| compound | space group | theory | enthalpy of formation [eV atom⁻¹] | experimental value |
|---|---|---|---|---|
| CsCl-type ScIr | - | r2SCANh | -1.20 | formation enthalpy = -180 kJ/mol, or -0.93 eV per atom (give or take 0.031, by direct synthesis calorimetry) |
| alpha-As2Te3 | C2/m | r2SCAN+rVV10 | -0.01 | formation enthalpy = -37.656 kJ/mol (298.15 K) |